Simulation summary

[TASK] BaBiBO4 (C2/m): calculated widest gap near the Fermi level = 4.323 eV, calculated gap between filled and empty levels = 4.323 eV
[HSE06 hybrid DFT] Ga2Al3P5 (I-4m2, #119), S(P) (site 1 of 3), substituted fraction x = 1/25: calculated widest gap near the Fermi level = 2.253 eV, calculated gap between filled and empty levels = 0.000 eV
[SOGGA] Mg2HfZrN4 (P2/m, #10): calculated widest gap near the Fermi level = 1.011 eV, calculated gap between filled and empty levels = 1.011 eV
[r²SCANh] BaCaAg2As2 (P-3m1, #164), Au(Ag), substituted fraction x = 1/8: calculated widest gap near the Fermi level = 0.479 eV, calculated gap between filled and empty levels = 0.479 eV
[HSE06 hybrid DFT] Cs2SrMgBi2 (P-4m2, #115), Cs(Sr) (q = 0), simulation box of 24 atoms: calculated widest gap near the Fermi level = 0.395 eV, calculated gap between filled and empty levels = 0.000 eV, net spin moment of the cell = 1 μB, largest spin moment on one atom = 0.152 μB
[DSH] In5AlP4As2 (Pm, #6), As(P) (q = 0) (site 3 of 4), simulation box of 24 atoms: calculated widest gap near the Fermi level = 1.428 eV, calculated gap between filled and empty levels = 1.428 eV
[HSE06 hybrid DFT] CuIn2AsS2 (I-4m2, #119): calculated widest gap near the Fermi level = 0.718 eV, calculated gap between filled and empty levels = 0.718 eV
[HSE06 hybrid DFT] Li2SiTeO6 (R3, #146): calculated widest gap near the Fermi level = 5.740 eV, calculated gap between filled and empty levels = 5.740 eV
[OFR2] HfS3 (P21/m): calculated widest gap near the Fermi level = 1.251 eV, calculated gap between filled and empty levels = 1.251 eV; vs observed: band gap = 2.45 eV (monoclinic P2_1/m, single crystal, UV-VIS absorption)
[HISS] 2H-ScCuO2 (P63/mmc): calculated widest gap near the Fermi level = 4.324 eV, calculated gap between filled and empty levels = 4.324 eV; vs observed: ScCuO2 (phase not stated): band gap = 3.5 eV
[DFT (PBEsol)] LiInRh4O8 (F-43m, #216), F(i) (q = 0), simulation box of 28 atoms: calculated widest gap near the Fermi level = 0.327 eV, calculated gap between filled and empty levels = 0.000 eV
[DD-PBE0] ScAl4N5 (I-4m2), Sr substituting for Sc, 1 in 5: calculated widest gap near the Fermi level = 2.726 eV, calculated gap between filled and empty levels = 0.774 eV, net spin moment of the cell = 1 μB, largest spin moment on one atom = 0.145 μB; vs observed: Al0.8Sc0.2N (alloy, P63mc): band gap = 5.0 eV (film, absorption edge from spectroscopic ellipsometry)